| Formula | Space group | Theory | Mean atomic volume [Å3/atom] | lab value |
|---|---|---|---|---|
| aluminum diboride | P6/mmm | DFT-r2SCAN | 8 | - |
| KAuBr4 | I4/mcm | r²SCAN+rVV10 | 32 | KAuBr4 (P21/c): volume 31.79 Å³/atom (293 K, diffraction) |
| H20Si17O7F14 | P1 | r²SCAN+rVV10 | 15 | - |
| BaRuC | P4_2/mmc | r²SCAN+rVV10 | 22 | - |
| LaThTe | I4/mmm | r²SCAN+rVV10 | 31 | - |
| sodium hexafluoroarsenate | Pn-3 | r²SCAN+rVV10 | 14 | - |
| CsInF3 | Fm-3m | r²SCAN+rVV10 | 20 | - |
| LaNiH6 | R-3m | DFT-r2SCAN | 9 | - |
| cadmium monochloride | P2_1/m | r²SCAN+rVV10 | 27 | - |
| Tc4Pt2H | Cm | DFT-r2SCAN | 13 | - |
| VMoC2 | P63/mmc | DFT-r2SCAN | 10 | - |
| RbCuTe | Cmcm | r²SCAN+rVV10 | 37 | - |